Computed values

Task: estimate the PBEsol result for Hf6CO (space group P312).
Answer: crystal density 13.26 g/cm^3, nearest-neighbor distance averaged over all atoms 2.225 Å, lattice constant a 5.535 Å, cell parameter along the c axis 5.187 Å and mean distance d_avg of the 2 nearest atoms from the Hf site 2.233 Å

Task: estimate the LDA (VWN) result for AlGa3P4 (space group P-43m).
Answer: harmonic average of the effective mass of holes over crystal directions 0.243 mₑ

Experimentally, WTe2 (Pmn21) has a Young's modulus of 149.1 GPa (monolayer).
Task: estimate the LDA result for 2H-tungsten ditelluride.
Answer: Voigt–Reuss–Hill shear modulus 43.38 GPa, VRH Young's modulus 102.8 GPa, elastic tensor component C11 153.0 GPa, elastic tensor component C12 31.88 GPa and elastic tensor component C13 19.25 GPa

Task: estimate the PET-OMAD-S (machine-learned potential) result for In4Al2N5P (space group Cm) ((001) in-plane biaxial strain of +2.4%).
Answer: E_strain 12.47 meV/atom and mean in-plane stress σ_∥ (positive = tensile) 5.409 GPa

Q: What does r2SCAN give for InGaTeSe (space group Ima2) (+2% [100] uniaxial strain)?
A: The volume is 28.9 A^3/atom.

Q: What does HSE06 give for a sheet of HfSnTe4 (remark: doubtful: this k-mesh is coarse for a metal)?
A: The WF is 5.53 eV.

Task: estimate the PET-OMAD-S (machine-learned potential) result for Al2NP (space group R3m) (+1% strain along [1-100], no Poisson relaxation) (remark: without LO-TO splitting).
Answer: highest phonon wavenumber at q = 0 (without LO–TO splitting) 640 1/cm

As measured, unstrained LaTiO3 (phase not stated) has a band gap of 0.2 eV (antiferromagnetic insulating state, below 125 K).
Q: What does r²SCAN+rVV10 give for cubic perovskite lanthanum titanium trioxide ((001) in-plane biaxial strain of +2.4%)?
A: The computed band-gap energy is 0.00 eV.

Task: estimate the PBE result for CdPt3 (space group Pm-3m) (remark: doubtful).
Answer: Poisson's ratio (Hill) 0.373 and v_L (polycrystal) 3.859 km/s

Task: estimate the HSE06@PBE result for GeZn2O3 (space group P3m1).
Answer: computed min. direct gap 2.199 eV

Q: What does PBEsol give for GeHf2N4 (space group Pm)?
A: The mean distance d_avg of the 4 nearest atoms from the Hf site is 2.027 Å.

Task: estimate the HSE06 result for WTeO6 (space group P2_1).
Answer: computed band-gap energy 1.72 eV

Experimentally, IrS2 (Pnma) has a volume of 16.54 Å³/atom (diffraction).
Q: What does PBE+D3(BJ) give for IrS2 (space group Pnma)?
A: The volume is 16.6 A^3/atom.

Task: estimate the PBEsol result for Nb3Mo3C4 (space group P4mm) (at 2.5 GPa).
Answer: volume 11.9 A^3/atom

Q: What does r2SCAN give for InVO3 (space group R32)?
A: The net magnetic moment μ is 0.40 Bohr magnetons per atom.

Q: What does PET-MAD-S 1.6 (machine-learned potential) give for Ge3C (space group P-3m1)?
A: The bulk modulus B_0 is 99 GPa.

Task: estimate the PBE+D3(BJ) result for CdIn2SiO4 (space group P-3m1).
Answer: volume 14.6 A^3/atom

Q: What does r2SCAN give for TaWMoP3 (space group R3) (remark: doubtful: it includes the strain energy of another functional's geometry)?
A: The heat of formation is -0.69 eV per atom.

Q: What does PBEsol give for Ga6P5As (space group P-4m2) (+1% strain along [100], no Poisson relaxation)?
A: The nearest-neighbor distance averaged over all atoms is 2.370 Å, the shortest As nearest-neighbour distance is 2.425 Å and the longest As–X distance (X = first-shell neighbor) is 2.431 Å.

Q: What does rVV10 give for Pt2S3Se (space group P3m1) (remark: doubtful: the gap is so narrow that the bands may be crossed or inverted)?
A: The computed band-gap energy is 0.06 eV.

Task: estimate the r2SCAN result for a sheet of Ge2PBr (biaxially strained in plane by -2.4%).
Answer: computed band-gap energy 1.25 eV

Q: What does HSE06@PBE give for SrBi2O6 (space group P-31m)?
A: The computed min. direct gap is 2.942 eV.

Q: What does BLYP give for ScInO3 (space group R32) (remark: doubtful)?
A: The harmonic average of the effective mass of holes over crystal directions is 1.473 mₑ.

Task: estimate the PBEsol result for thiospinel ZnCo2S4 ((110) in-plane biaxial strain of -1.2%) (remark: doubtful).
Answer: harmonic average of the effective mass of holes over crystal directions 1.940 mₑ